Simulation summary

ordered ZrSe₁.₅S₀.₅, 2D sheet by PBE → ionisation energy 5.76 eV
orthorhombic lanthanum tantalate, (010) face, thickness t = 15.0 Å by PBE → electron affinity (EA) 2.78 eV
orthorhombic MgZnSiS₄ [Imma, No. 74] by HSE06+D3(BJ) → theoretical band gap 1.37 eV
β-silicon nitride [P6₃/m, No. 176], (0001) face, thickness t = 5.8 Å by HSE06@PBE → theoretical band gap 3.74 eV; vs lab value: bulk Si3N4 (amorphous): band gap = 5.0 eV (stoichiometric)
Pd2SiGe [Pmc21], (010) surface, 6.2 Å film by r²SCAN → surface energy γ 1.55 J m⁻²
LiBaGaP2 [I-4m2], (100) surface, 6.0 Å film by PBE → workfunction 3.78 eV
tetragonal Li₂ClF [P4/mmm, No. 123] by r2SCAN+D3(BJ) (remark: doubtful: the cells may differ in a second way, such as a distortion that only some of them made, so their differences needn't come from the stated change) → theoretical band gap 7.29 eV
orthorhombic hafnium oxide (HfO₂) [Pbca, No. 61], (001) face, thickness t = 10.2 Å by LDA → electron affinity (EA) 4.12 eV; vs lab value: HfO2 (phase not stated): electron affinity = 2.7 eV
rhombohedral FeMg₃S₈ [R3̄, No. 148] by PBEsol → a-axis length 8.284 Å, lattice constant c 10.22 Å
orthorhombic MoReS₃Se [Pmn2₁, No. 31], 2D sheet, 2-layer by r2SCAN+rVV10 (remark: doubtful) → workfunction 4.27 eV
A15 Nb3Pb [Pm-3n] by WC → electronic density of states near the Fermi level (within about 0.4 eV) 1.180 states/eV per atom
trigonal Co₂NiSi₆ [P3̄m1, No. 164], As substituting for Si (As_Si) (next to 1 Co and 3 Ni), dopant: As, 16.7% by PBEsol → electronic density of states near the Fermi level (within about 0.4 eV) 0.280 states/eV per atom
cubic CuGaAl [F4̄3m, No. 216], (110) face, thickness t = 12.2 Å by PBE+D4 (remark: doubtful: it includes the strain energy of another functional's geometry) → surface energy γ 1.48 J m⁻²
orthorhombic Co₃Ni₃P₄ [Pmm2, No. 25], neutral P-site vacancy (V_P) (next to 4 Co and 3 Ni), 30 atoms/cell by PBE → mean radial shift ⟨Δr⟩ of the defect's first neighbours (negative if inward) 0.077 Å, max. displacement of host atoms 0.242 Å
FeB-type LaSi [Pnma] by r²SCAN → a-axis length 8.498 Å, unit-cell parameter b 4.012 Å, lattice constant c 6.071 Å; vs lab value: a = 8.38, b = 3.99, c = 6.02 Å (diffraction, on the paper's own axes)
3R-molybdenum diselenide [R3m, No. 160], 2D sheet, 1L nanosheet by LDA (remark: doubtful: it includes the strain energy of another functional's geometry) → ΔE_f -0.68 eV atom⁻¹